DFT results

- cubic Se (space group Pm-3m), substitutional Br dopant (Br_{Se}), site fraction 1/32: PBEsol+D3(BJ) (remark: doubtful: it includes the strain energy of another functional's geometry) energy of substitution -0.15 eV
- triclinic YAsS4 (space group P-1): LDA harmonic mean of the directional hole effective masses 1.542 mₑ
- monoclinic InAlN2 (space group Cm), B-for-Al substitution (B_{Al}) (site 2 of 3), site fraction 1/8: evGW@r2SCAN calculated largest eigenvalue gap in the neighborhood of the Fermi level 2.521 eV, calculated energy gap between occupied and unoccupied states 2.521 eV [experimental value: Al0.5In0.5N (alloy, wurtzite, P63mc): optical gap 2.56 eV (film, sputtered on sapphire, degenerate n-type 10^20-10^21 cm-3, Burstein-Moss shifted)]
- tetragonal ScZr2Ni2 (space group P4/mbm), (100)-oriented surface, 7.3 Å thick layer: LDA vacuum work function 4.00 eV
- rhombohedral Mn3Si (space group R-3m): vdW-DF-C09 calculated bandgap energy 0.00 eV [experimental value: Mn3Si (Fm-3m): band gap 0 eV (a metal, no gap)]
- orthorhombic CaPb2Te3 (space group Immm), (010)-oriented surface, 16.0 Å thick layer: PBEsol surface energy 0.28 J m-2
- monoclinic NiCu2Sn4 (space group C2/m), (001)-oriented surface, 10.3 Å thick layer: LDA density of states N(E) averaged over approximately EF ± 0.2 eV 0.391 states/eV per atom
- hexagonal Nb2Cu3Al (space group P63/mmc): r2SCAN magnetization M 0.29 μ_B/atom
- Sc2TaNbGe2, film, in (001) orientation,, ~15 Å thick, outermost Sc replaced by Ti: HSE06 calculated bandgap energy 0.00 eV
- Li4HgP2 (space group R-3m), Mg substituting for Li (6-fold site), 1 in 16: r2SCAN a-axis length 4.322 Å, c-axis lattice parameter 24.42 Å, mean dopant–neighbour distance over the 6 closest atoms 2.705 Å, volumetric strain based on volume per atom -0.602 %
- tetragonal CaAg2GaS4 (space group I-42m), P-for-S substitution (P_{S}), site fraction 1/16: HSE06 energy of substitution 1.74 eV
- NiV2Se6 (space group C2/m), sheet, 2 layers: rVV10 cleavage energy Ecl 0.50 J m-2